Simulation summary

Crystal  Symmetry  Case  Theory  V/N [Å3/atom]  measured
SrGaAlS4  P4/nbm  -  MACE-MPA-0 (machine-learned potential)  24.4  -
rhombohedral ordered Cd0.25Hg0.5Zn0.25S  R3m  -  r2SCAN  24.2  -
cubic HfRuTe  F-43m  -  LDA  19.6  -
tetragonal ordered Ga0.2Al0.8As  I-4m2  -  optB86b-vdW  23.3  -
Ga2Te3  Imm2  -  LDA  29.4  -
Ba3GeS4O  R3m  -  MACE-MPA-0 (machine-learned potential)  29.4  -
rhombohedral ordered Cd0.6Hg0.4Se  R3m  -1% isotropic strain within the (10-10) plane  PBEsol+D3(BJ)  28.1  -
monoclinic Ca2HfTaN4  P2/m  -  r2SCAN+rVV10  12.4  -
FeB-type TiSi  Pnma  +0.5% biaxial strain in the (001) plane  r2SCAN+D3(BJ)  14.6  -
HfTiNi2W2  Imm2  -  HSE06  15.4  -
rhombohedral CuInSi2O6  R32  -  HISS  8.6  -
orthorhombic TiNi5  Cmmm  uniaxial strain ε = -2% along [001]  r2SCAN  11.0  -
cubic ZrPtSi  F-43m  -  PET-OMat-S (machine-learned potential)  19.1  ZrPtSi (Pnma): volume = 16.17 Å³/atom (295 K, diffraction)
Sc2YAlN4  P4mm  -  MACE-MPA-0 (machine-learned potential)  11.9  -
monoclinic ScAs3Se4Te2  Cm  -  rVV10  26.9  -
monoclinic Ag3BiSe4  C2/m  -  HSEsol  22.4  -
monoclinic Zn6S5O  Pm  -  PBEsol  17.8  -
Mo2GaC MAX phase  -  +2% isotropic strain within the (0001) plane  r2SCAN+rVV10  13.3  -
monoclinic Ca2CoPt3  C2/m  -  PBEsol  17.4  -
Be4Br6ICl  P1  -  r2SCAN+D3(BJ)  27.5  -
orthorhombic TiMnAu4  Cmmm  -  HSE06  16.9  -
tetragonal Ga4NP2As  I-42m  -  HSE06  18.2  -
tetragonal Ga7PSb6  I-4m2  -  HSE06  27.6  -
orthorhombic Ta3WSi2  Fmm2  -  TM  15.5  -